{"formula": "TiPtSe2Te2", "sg": "P-3m1, #164", "case": "aluminum substituting for platinum (Al_Pt), 1 in 4", "xc": "r2SCAN+D3(BJ)", "density of states within about 0.4 eV of the Fermi energy [states/eV per atom]": 0.487, "spin polarization around the Fermi energy [%]": 4.18, "cell spin magnetic moment [μB]": 0.122, "largest single-site spin moment (m_max) [μB]": 0.041}
{"formula": "LaCo2As2(101) slab", "sg": "I4/mmm, #139", "case": "3.8 Å film", "xc": "rSCAN", "density of states within about 0.2 eV of the Fermi energy [states/eV per atom]": 0.891, "spin polarization around the Fermi energy [%]": -38.37, "largest single-site spin moment (m_max) [μB]": 1.183}
{"formula": "InGa2N3", "sg": "P3m1, #156", "case": "neutral indium antisite on the gallium site (In_Ga) (site 4 of 4), 36-atom cell, from the pure elements", "xc": "DFT (PBEsol)", "formation energy E_f [eV]": 1.13}
{"formula": "TiSnSe4", "sg": "P-3m1", "case": "Sb substituting for Se (next to 3 Ti), 1 in 16", "xc": "PBE+D3(BJ)", "density of states within about 0.4 eV of the Fermi energy [states/eV per atom]": 0.338}
{"formula": "BiSb3(11-20) slab", "sg": "R3m, #160", "case": "6.6 Å film", "xc": "PET-OMAD-S (machine-learned potential)", "surface energy per unit area [J/m²]": 0.57}
{"formula": "Hf3S5Te", "sg": "R3, #146", "xc": "PBE+D3(BJ)", "calculated minimum direct band gap [eV]": 1.129}
{"formula": "cubic BaTiO3", "xc": "DFT-LDA", "V/N [Å³/atom]": 12.2, "experimental value": "volume = 12.86 Å³/atom (diffraction)"}
{"formula": "KSrCl3", "sg": "P4/mbm, #127", "xc": "DFT-LDA", "calculated band gap Eg [eV]": 4.38}
{"formula": "W2Ni", "sg": "I4/mmm", "case": "(100) surface, 8.0 Å film", "xc": "RPBE", "surface energy per unit area [J/m²]": 2.48}
{"formula": "MnP-type PdSi(100) slab", "case": "11.1 Å film", "xc": "DFT (PBE)", "E_vac − EF [eV]": 4.80}
{"formula": "Si7CGe6", "sg": "P1, #1", "xc": "DFT (PBEsol)", "density of states within about 0.4 eV of the Fermi energy [states/eV per atom]": 0.073}
{"formula": "Sr6GaN5", "sg": "P6_3/mcm, #193", "case": "neutral strontium vacancy (V_Sr), 24-atom cell", "xc": "DFT (PBEsol)", "remark": "doubtful", "cell spin magnetic moment [μB]": 1.997}
{"formula": "CsRbTeSe4", "sg": "Cm, #8", "case": "neutral tellurium antisite on the selenium site (Te_Se) (site 2 of 2), 28-atom cell, from the pure elements", "xc": "r2SCAN+D4", "remark": "doubtful: it includes the strain energy of another functional's geometry", "formation energy E_f [eV]": 0.18}
{"formula": "TiFeB2", "sg": "Pmn21", "case": "(100) surface, 9.1 Å film", "xc": "AM05", "remark": "not the ground state", "E_vac − EF [eV]": 3.97}
{"formula": "trigonal Te", "xc": "revPBE", "calculated band gap Eg [eV]": 0.21, "experimental value": "band gap = 0.32 eV (hexagonal, electrical conductivity)"}
{"formula": "NbTiO4(100) slab", "sg": "Cmmm, #65", "case": "13.2 Å film", "xc": "DFT (PBE)", "E_vac − EF [eV]": 4.85}
{"formula": "ordered Na2S0.5Se0.5(101) slab", "sg": "P4/mmm, #123", "case": "15.3 Å film", "xc": "SevenNet-l3i5 (machine-learned potential)", "surface energy per unit area [J/m²]": 0.19}
{"formula": "OsSe2", "sg": "Pa-3", "case": "Br substituting for Se, 1 in 16", "xc": "DFT (PBE)", "energy of substitution [eV]": 1.21}
{"formula": "GeSiN2O", "sg": "Cc, #9", "xc": "MACE-MPA-0+D3(BJ) (machine-learned potential)", "V/N [Å³/atom]": 12.9}
{"formula": "LaNiSi(110) slab", "sg": "I4_1md, #109", "case": "7.3 Å film", "xc": "DFT-LDA", "E_vac − EF [eV]": 3.64}
{"formula": "ordered Mg0.2Zn0.8S(100) slab", "sg": "I-4, #82", "case": "8.6 Å film", "xc": "DFT (PBEsol)", "surface energy per unit area [J/m²]": 1.00}
{"formula": "Tl4C2TeSe", "sg": "R3m, #160", "xc": "PET-MAD-S 1.6 (machine-learned potential)", "V/N [Å³/atom]": 25.8}
{"formula": "Nb4C2PS(11-20) slab", "sg": "P-6m2, #187", "case": "6.6 Å film", "xc": "DFT (PBE)", "mean NN distance [Å]": 2.233, "distance between the top and bottom atomic planes of the slab [Å]": 5.719, "closest atom–atom distance [Å]": 2.118}
{"formula": "InAlCTe", "sg": "R3m, #160", "case": "neutral tellurium vacancy (V_Te), 28-atom cell", "xc": "WC", "density of states within about 0.4 eV of the Fermi energy [states/eV per atom]": 0.212}